Simulation summary

tetragonal SnPbSeTe (space group P4/nmm, tetragonal) / LAK / calculated band gap: 0.3 eV
Al2SbP (space group P-4m2) / PW91 / calculated band gap: 0.6 eV
Ag2CO3 (space group P21/m), (001) surface, 4.9 Å film / r²SCAN / calculated band gap: 1.8 eV; vs lab value: bulk Ag2CO3 (monoclinic, P21/m): band gap = 2.5 eV
trigonal Ga₂NAs(112̄0) (space group P3m1, trigonal), film thickness 7.1 Å / PBEsol+D3(BJ) / calculated band gap: 0.6 eV
PAsO4 (space group Pnma), sheet, 2 layers / LDA / calculated band gap: 4.2 eV
rhombohedral Mg₃ZnO₄(112̄0) (space group R3̄m, rhombohedral), film thickness 7.5 Å / vdW-DF-C09 / calculated band gap: 1.4 eV
zinc blende SiC / GW (G₀W₀@PBE) / calculated band gap: 2.2 eV; vs lab value: band gap = 2.39 eV (cubic, 300 K)
monoclinic InGaAlP₃ (space group Cm, monoclinic) / PBE / calculated band gap: 1.5 eV
WMoS4 (space group Pmma), sheet, 2 layers / LDA / calculated band gap: 1.1 eV; vs lab value: WMoS4 (alloy, P63/mmc): band gap = 2.2 eV (1 layer, 300 K, scanning tunnelling spectroscopy)
BN, (110) surface slab, thickness ≈ 9 Å, Al substituted for the outermost B / LDA / calculated band gap: 0.2 eV
cubic Cd₄Te₃S (space group Pm3̄m, cubic) / r²SCAN / calculated band gap: 0.0 eV
rhombohedral Zr₃N₂(0001) (space group R3̄c, rhombohedral), film thickness 10.4 Å / PBE / calculated band gap: 0.0 eV